Calculated properties

Hf₂SnSiO₈ (I4̄m2, #119) was studied in DFT-PBE, where its lowest optical phonon frequency at Γ (imaginary shown as negative) equals 30.03 cm^-1, its average ε∞ equals 4.308, its polarization-averaged long-wavelength refractive index equals 2.076 and its birefringence Δn (ne − no) equals 0.134.
Within DFT-PBEsol, SrZn₂P₂ (P3̄m1, #164) is found to have a lattice parameter a of 4.048 Å, a cell parameter along the c axis of 7.021 Å, a mass per unit volume of 4.672 g/cm³, an average distance from each atom to its closest neighbor of 2.551 Å, a d_min(P–first shell) of 2.432 Å and a longest center-to-vertex distance in the P coordination polyhedron of 2.497 Å. In experiments on SrZn2P2 (P-3m1), a = 4.1 Å (powder, Guinier X-ray diffraction).
MgZn4O5 (P3m1) was studied in rigid-ion Morse (force field), where its cell volume per atom equals 11.7 Å³ per atom.
Ti₂ZnN₂ (P4mm, #99) was studied in PET-OMAD-S (machine-learned potential) (remark: without LO-TO splitting), where its highest-frequency Γ mode without LO–TO splitting equals 655 cm^-1.
Within DFT-PBE, Ta₂NbN₃ (P6̄, #174) ((0001) plane strained biaxially by -1.2%) is found to have a lattice parameter a of 5.172 Å, a cell parameter along the c axis of 2.941 Å, a mass per unit volume of 12.11 g/cm³, an average distance from each atom to its closest neighbor of 2.076 Å, a d_min(Ta–first shell) of 2.031 Å and a longest center-to-vertex distance in the Ta coordination polyhedron of 2.160 Å.
Within DFT-PBE, Sm₂Mn₃Si₆ (Amm2, #38) is found to have a cell volume per atom of 17.4 Å³ per atom.
CeZn₅ (P6/mmm, #191) was studied in DFT-PBEsol, where its cell volume per atom equals 16.7 Å³ per atom. In the lab, CeZn5 (P6/mmm) shows a volume of 18.21 Å³/atom (diffraction).
Within SevenNet-0 (machine-learned potential), Ga₂PBr (P4/mmm, #123) is found to have a C11 of 61.89 GPa, a C12 of 65.44 GPa, a C13 of 51.38 GPa, a C33 of 78.04 GPa and a C44 of -8.35 GPa.
ordered Mg₀.₅Zn₀.₅O (Pmc2₁, #26) (with the lattice vectors of CdZnO₂) was studied in SevenNet-l3i5 (machine-learned potential), where its bulk modulus B equals 54 GPa.
Within MEAM (force field), B2 AlPd (Pm3̄m, #221) is found to have a cell volume per atom of 13.2 Å³ per atom.
Within DFT (r2SCAN), YScIn₄N₆ (Cm, #8) is found to have a mass per unit volume of 5.924 g/cm³, an average distance from each atom to its closest neighbor of 2.145 Å, a lattice parameter a of 6.231 Å, a unit-cell edge length b of 10.78 Å, a cell parameter along the c axis of 5.650 Å and a ∠(a, c) of the conventional cell of 90.12 °.
Within SevenNet-0 (machine-learned potential), GeHfO4 (P21) is found to have an enthalpy of formation of -2.53 eV per atom.
Sn2SSe3 (Pm) was studied in PBE+D3(BJ), where its cell volume per atom equals 24.7 Å³ per atom.
ZrSiC₂ (P6₃mc, #186) ((0001) plane strained biaxially by +1.2%) was studied in DFT-PBE, where its CBM effective mass equals 0.50 mₑ.
Ge2Si (Fm-3m) (on the lattice of Ni2Si) was studied in DFT-PBEsol, where its average DOS within approximately ±0.2 eV of the Fermi level equals 0.356 states/eV per atom and its mean Fermi velocity ⟨vF⟩ equals 14.70 10⁵ m/s.
GeSc2SeTe3 (Imm2) was studied in PET-OMAD-S (machine-learned potential), where its cell volume per atom equals 26.6 Å³ per atom.